Simulation summary

Compound & Symmetry & System & measured & Method & Remark & Result \\
\hline
rock-salt CrN & Fm-3m & - & - & GGA-PBEsol & not the ground state; doubtful & mean nearest-neighbor separation 2.027 angstrom; avg. NN distance at the Cr site (6 neighbors) 2.027 angstrom \\
HfSiC2 & No. 186 & - & - & GGA-PBEsol & - & conduction-band effective mass 0.49 mₑ \\
TaNbCN & P4/mmm & -1.2% biaxial strain in the (100) plane & - & BLYP & - & DOS near EF (about ±0.2 eV) 0.442 states/eV per atom; mean Fermi speed 7.759 10⁵ m/s; strain-induced change in total energy 5.796 meV/atom; direction-averaged in-plane stress σip (positive for tension) -6.495 GPa \\
BiSbS3 & No. 160 & - & - & LDA & - & Voigt–Reuss–Hill shear modulus 32.22 GPa; Young's modulus E in the Hill approximation 79.84 GPa; single-crystal elastic constant C11 111.8 GPa; single-crystal elastic constant C12 31.27 GPa; single-crystal elastic constant C13 32.86 GPa; single-crystal elastic constant C33 60.19 GPa \\
rock-salt HfN & No. 225 & - & shear modulus 202 GPa (cubic), Young's modulus 464 GPa (NaCl type), C12 119 GPa (295 K, neutron scattering), C44 150 GPa (295 K, neutron scattering) & GGA-PBEsol & - & electronic density of states at the Fermi level N(EF) 0.303 states/eV per atom; mean Fermi speed 11.03 10⁵ m/s; Voigt–Reuss–Hill shear modulus 168.6 GPa; Young's modulus E in the Hill approximation 422.6 GPa; single-crystal elastic constant C12 109.7 GPa; single-crystal elastic constant C44 123.9 GPa \\
CuO & No. 131 & - & - & PET-OMAD-S (machine-learned potential) & - & minimum optical phonon frequency ω_min at the Γ point (imaginary modes negative) 162.4 cm-1 \\
BiSb & No. 216 & - & - & r²SCAN+rVV10 & doubtful: it includes the strain energy of another functional's geometry & relative energy E_rel (reference: P21/m structure) 325.4 meV/atom \\
AlBN2 & R3m & +1% uniaxial strain along [0001] & - & GW (G0W0@PBE) & - & calculated Eg (direct) 5.425 eV \\
W4MoN5 & No. 187 & under biaxial strain of -2% in the (0001) plane & - & GGA-PBE & - & DOS near EF (about ±0.2 eV) 0.488 states/eV per atom; strain-induced change in total energy 17.79 meV/atom; direction-averaged in-plane stress σip (positive for tension) -14.53 GPa \\
Co4InBi & P-6m2 & - & - & GGA-PBEsol & - & net magnetic moment μ 0.61 μB/atom \\
Mn2Co4SiSb & No. 166 & - & - & rVV10 & - & formation energy -0.17 eV atom⁻¹ \\
CaSnSe2 & No. 166 & under biaxial strain of +2.25% in the (11-20) plane & - & GGA-PBE & - & c-axis lattice parameter 21.58 angstrom; density 4.620 g/cm3; mean nearest-neighbor separation 3.019 angstrom; shortest bond length from Ca to its first coordination sphere 3.002 angstrom; longest center-to-vertex distance in the Ca coordination polyhedron 3.066 angstrom; lattice strain perpendicular to the (11-20) planes -1.599 % \\